r2SCAN+D3(BJ)-ATM predicts that Y2AlSi2 [Immm] has a volume of 20.1 Å³/atom. In experiments on it, the volume is 20.17 Å³/atom (diffraction).
PBEsol predicts that Cu3In2AlO6 [C2/m] has a volume of 12.3 Å³/atom.
r2SCAN predicts that LaFeGe [I41md] (remark: not the ground state) has a volume of 22.8 Å³/atom.
PET-OMat-S (machine-learned potential) gives Fe2CoIr6 [P-31m] (+4.5% biaxial strain in the (0001) plane) a volume of 14.5 Å³/atom.
MS-B86bl predicts that Si2Ge3C [Imm2] (at 20 GPa) has a volume of 15.5 Å³/atom.
r2SCAN gives B3AlNSb3 [R3m] a volume of 17.2 Å³/atom.
optB88-vdW predicts that Ba2SrWO6 [#225] has a volume of 16.3 Å³/atom.
r2SCAN+D3(BJ) gives H2InCl5 [#1] a volume of 24.0 Å³/atom.
PBEsol predicts that Ru2Ge3 [#116] (under 12 GPa pressure) has a volume of 14.2 Å³/atom. In the lab, Ru2Ge3 (P-4c2) at ambient pressure shows a volume of 14.76 Å³/atom (diffraction).
HSE12 predicts that Cd3Pt4Hg [I4/mmm] has a volume of 17.1 Å³/atom.
HSE06 gives HfPd2Ni [#139] a volume of 15.0 Å³/atom.
MACE-MPA-0 (machine-learned potential) predicts that ordered Hf0.25Zr0.75NbN [#107] has a volume of 14.3 Å³/atom.